First-principles data

r2SCAN+rVV10 run on LiIn2AlCl6 (space group #225) finished: volume = 22.7 Å³/atom
r²SCAN run on Ba2TiWO6 (space group #225) finished: volume = 13.0 Å³/atom
r²SCAN run on Al2O2ClF (space group #11) finished: volume = 13.4 Å³/atom
r²SCAN run on KPdReO5 (space group #74) finished: volume = 14.2 Å³/atom
r2SCAN+rVV10 run on PaOBrF2 (space group #62) finished: volume = 17.1 Å³/atom
r2SCAN+U run on Mn5O8 (space group #44) finished: volume = 11.3 Å³/atom; vs lab value: Mn5O8 (C2/m): volume = 10.42 Å³/atom (diffraction)
GGA-PBE run on Ti6RhIn (space group #200) finished: volume = 16.9 Å³/atom
r2SCAN+U run on ordered K0.2Na0.8F (space group #12) finished: volume = 13.5 Å³/atom